{"formula": "NiWMoAl", "sg": "F-43m", "xc": "DFT-r2SCAN", "remark": "without LO-TO splitting", "ω_max(Γ) [1/cm]": 309}
{"formula": "Ge5C", "sg": "I-4m2", "xc": "DFT-PBEsol", "remark": "without LO-TO splitting", "ω_max(Γ) [1/cm]": 510}
{"formula": "L12 YIn3", "xc": "SevenNet-l3i5 (machine-learned potential)", "remark": "without LO-TO splitting", "ω_max(Γ) [1/cm]": 99}
{"formula": "GaBAs2", "sg": "P-4m2", "xc": "PET-OMAD-S (machine-learned potential)", "remark": "without LO-TO splitting", "ω_max(Γ) [1/cm]": 597}
{"formula": "TaWNb2", "sg": "F-43m", "xc": "DFT-r2SCAN", "remark": "without LO-TO splitting", "ω_max(Γ) [1/cm]": 227}
{"formula": "cubic indium(III) phosphide", "sg": "F-43m", "case": "-2% uniaxial strain along [111]", "measured": "unstrained InP (zinc blende, F-43m): highest zone-centre phonon 302 cm⁻¹ (confocal micro-Raman)", "xc": "DFT-PBEsol", "remark": "without LO-TO splitting", "ω_max(Γ) [1/cm]": 302}
{"formula": "MoNiAl2", "sg": "Fm-3m", "xc": "DFT (LDA)", "remark": "without LO-TO splitting", "ω_max(Γ) [1/cm]": 333}
{"formula": "α-lithia", "case": "+0.75% shear strain between [001] and [110]", "measured": "unstrained Li2O (antifluorite, Fm-3m): highest zone-centre phonon 520 cm⁻¹ (powder, Raman spectroscopy)", "xc": "DFT-PBEsol", "remark": "without LO-TO splitting", "ω_max(Γ) [1/cm]": 536}
{"formula": "ScAgO2", "sg": "P6_3/mmc", "xc": "DFT-PBEsol", "remark": "without LO-TO splitting", "ω_max(Γ) [1/cm]": 672}
{"formula": "CaGaSiH", "sg": "P3m1", "xc": "DFT-PBEsol", "remark": "without LO-TO splitting", "ω_max(Γ) [1/cm]": 1154}
{"formula": "NbMoN", "sg": "P3m1", "xc": "DFT-PBEsol", "remark": "without LO-TO splitting", "ω_max(Γ) [1/cm]": 494}
{"formula": "Ti2CuAl", "sg": "P4/mmm", "xc": "DFT-r2SCAN", "remark": "without LO-TO splitting", "ω_max(Γ) [1/cm]": 368}
{"formula": "Hf3ZrN4", "sg": "P4/mmm", "xc": "DFT-PBEsol", "remark": "without LO-TO splitting", "ω_max(Γ) [1/cm]": 547}
{"formula": "hcp scandium", "measured": "highest zone-centre phonon 230.5 cm⁻¹ (inelastic neutron scattering)", "xc": "DFT-PBEsol", "remark": "without LO-TO splitting", "ω_max(Γ) [1/cm]": 235}
{"formula": "HfPt2Sn", "sg": "Fm-3m", "xc": "DFT (LDA)", "remark": "without LO-TO splitting", "ω_max(Γ) [1/cm]": 143}
{"formula": "Ir3Sn2S2", "sg": "R-3m", "xc": "DFT-r2SCAN", "remark": "without LO-TO splitting", "ω_max(Γ) [1/cm]": 440}
{"formula": "Rb2PtGe2", "sg": "P-3m1", "xc": "DFT-PBEsol", "remark": "without LO-TO splitting", "ω_max(Γ) [1/cm]": 395}
{"formula": "antifluorite disodium telluride", "xc": "DFT-PBEsol", "remark": "without LO-TO splitting", "ω_max(Γ) [1/cm]": 160}
{"formula": "InGaN2", "sg": "P3m1", "xc": "DFT-PBE", "remark": "without LO-TO splitting", "ω_max(Γ) [1/cm]": 622}
{"formula": "rock salt yttrium monosulphide", "sg": "Fm-3m", "xc": "DFT-PBE", "remark": "without LO-TO splitting", "ω_max(Γ) [1/cm]": 282}
{"formula": "NiAs-type platinum monobismuthide", "sg": "P6_3/mmc", "xc": "DFT-PBEsol", "remark": "without LO-TO splitting", "ω_max(Γ) [1/cm]": 172}
{"formula": "Ti2VCN2", "sg": "P3m1", "xc": "PET-MAD-S 1.6 (machine-learned potential)", "remark": "without LO-TO splitting", "ω_max(Γ) [1/cm]": 638}
{"formula": "ZnTe", "sg": "F-43m", "case": "-0.8% biaxial strain in the (001) plane", "measured": "unstrained ZnTe (zinc blende, F-43m): highest zone-centre phonon 177 cm⁻¹ (single crystal, 300 K, off-resonance Raman)", "xc": "Stillinger-Weber (force field)", "remark": "without LO-TO splitting", "ω_max(Γ) [1/cm]": 282}
{"formula": "KI (potassium iodide)", "sg": "Fm-3m", "case": "at 3 GPa", "measured": "KI (Fm-3m): highest zone-centre phonon 101 cm⁻¹ (film, far-infrared transmission)", "xc": "DFT-PBE", "remark": "without LO-TO splitting", "ω_max(Γ) [1/cm]": 133}